Calculated properties

formula & space group & case & measured & theory & volume [Å³/atom] \\
\hline
cubic Ta & Fm-3m, no. 225 & - & Ta (P-421m): volume = 18.44 Å³/atom (295 K, diffraction) & CHGNet 0.3.0 (machine-learned potential) & 19 \\
tetragonal Hg$_4$PbSe$_5$ & I-4m2, no. 119 & - & - & PBEsol & 31 \\
Fe2Ni3Cu & P4/mmm & +0.75% biaxial strain in the (110) plane & - & PBEsol & 11 \\
rhombohedral Ge$_2$IrPtSi$_2$ & R-3m, no. 166 & biaxially strained by -1.2% in the (0001) plane & - & PBEsol & 16 \\